First-principles data

## Al₃As₂Sb [P3m1, #156], (112̄0)-oriented surface, 10.3 Å film
r2SCAN+rVV10 results
ionization potential (IP): 5.3 eV

## In₂AlAsSb₂ [P3m1, #156], In-site Mg (next to 3 As and 1 Sb), 25% Mg
PBE results
length of lattice vector a: 4.431 Å
lattice parameter c: 11.14 Å
average of the 4 shortest interatomic distances from the doping site: 2.722 Å
volume change per atom: -1.335 %

## MgHgTe₂ [R3m, #160], neutral vacant Mg site, 28-atom cell, from the pure elements
r2SCAN results
formation enthalpy: 3.9 eV

## GdZn [Pm3̄m, #221], (110)-oriented surface, 7.7 Å film
PBE results
mean nearest-neighbor separation: 3.073 Å
film thickness measured between the outermost atomic centers: 5.008 Å
shortest interatomic distance: 3.061 Å

## TaSe₂ (tantalum diselenide) [P6₃/mmc, #194], nanosheet, 4 layers
optB86b-vdW results
calculated bandgap: 0.0 eV
experiment: bulk TaSe2 (P63/mmc): band gap = 0 eV (a metal, no gap)

## PtPdTe2S2 [Pm]
r2SCAN+rVV10 results
D(E) averaged from about 0.4 eV below to about 0.4 eV above EF: 0.330 states/eV per atom

## HfNCl (hafnium nitride chloride) [Pmmn, #59], nanosheet, 1 layer
PBE0@PBE results
ionization potential (IP): 7.2 eV

## B2 IrAl [Pm3̄m, #221], Al-site Ge, 1 in 16
PBEsol results
length of lattice vector a: 2.996 Å
average of the 8 shortest interatomic distances from the doping site: 2.582 Å
volume change per atom: 0.480 %

## SnSi₃CGe₃ [R3m, #160], neutral vacant Ge site, 32-atom cell, from the pure elements
SevenNet-0 (machine-learned potential) results
formation enthalpy: 0.7 eV

## InAlN₂ [P3m1, #156], In-site Pb (site 3 of 3), 1 in 9
r2SCAN results
length of lattice vector a: 3.317 Å
lattice parameter c: 16.50 Å
average of the 4 shortest interatomic distances from the doping site: 2.269 Å
volume change per atom: 1.269 %

## NbSnS₄ [P2/m, #10], neutral vacant S site (next to 2 Nb and 1 Sn), 24-atom cell, from the pure elements
SevenNet-0 (machine-learned potential) results
remark: doubtful: it includes the strain energy of another functional's geometry
formation enthalpy: 1.6 eV

## SiGe₅N₈ [Pm, #6], neutral vacant Ge site (site 1 of 5), 28-atom cell
PBEsol results
total spin magnetic moment of the cell: 4 μ_B
highest spin magnetic moment among all atomic sites: 0.370 μ_B

## fcc nickel, (111)-oriented surface, 18.0 Å film
SevenNet-l3i5 (machine-learned potential) results
surface formation energy: 1.9 J m-2
experiment: Ni (Fm-3m): mean surface energy = 1.9 J/m² (at high temperature, weighted wire creep)

## orthorhombic lithium indium diselenide, (010)-oriented surface, 8.4 Å film
PBEsol+D3(BJ) results
E_vac − E_CBM: 4.1 eV

## Mo₄S₃Se₄Te [Pm, #6], Se-site As (site 4 of 4), 1 in 8
PBE+rVV10L results
remark: doubtful: it includes the strain energy of another functional's geometry
ΔE_sub: 1.4 eV

## Pd₂SiGe [Pmc2₁, #26]
MACE-MPA-0 (machine-learned potential) results
shear modulus (VRH average): 49.78 GPa
aggregate Young's modulus Y (VRH): 131.6 GPa
highest zone-center phonon frequency of the computed cell: 298.0 1/cm
enthalpy of mixing ΔH_mix from the Pnma end members PdSi and PdGe: 14.11 meV per atom
Voigt-Reuss-Hill Poisson ratio ν_VRH: 0.322
longitudinal wave velocity of the polycrystalline aggregate: 4.758 km s⁻¹